First-principles data

At the PBE level, Mo3Ti3Si2 (No. 155) shows a magnetic moment of 0.00 μB per atom.
At the r2SCAN level, L21 AlZrNi2 shows a shear modulus of 35.9 GPa and a Young's modulus of 100 GPa.
In experiments on ZrO2 (monoclinic, P21/c), the smallest direct gap is 5.3 eV (electron energy loss spectroscopy) and the density is 5.82 g/cm³. According to HSE06, rutile-type ZrO2 has a calculated least direct gap of 5.28 eV and a density of 5.35 g/cm³.
Experiment gives AlLiK2F6 (high-temperature form, P3m1) a density of 2.998 g/cm³ (single crystal, X-ray density, X-ray diffraction). According to r2SCAN0, AlLiK2F6 (No. 164) has a calculated least direct gap of 11.49 eV, a density of 3.13 g/cm³ and an energy above competing phases of -31 meV/atom.
Measurements on HgSO4 (Pmn21) find a volume of 12.65 Å³/atom (diffraction). At the r2SCANh level, HgSO4 (No. 63) shows a volume of 13.7 Å³ per atom.
According to r2SCAN, Rb3LuO6 (No. 176) has a formation energy of -1.52 eV per atom.
According to PBE, Ni2Hf3Sc (No. 42) has a shear modulus of 20 GPa and a Young's modulus of 56 GPa.
According to PBE, Ac2Cs3Cl9 (No. 150) has a density of 3.16 g/cm³, an energy above competing phases of 76 meV/atom and a cohesive energy of 3.87 eV/atom.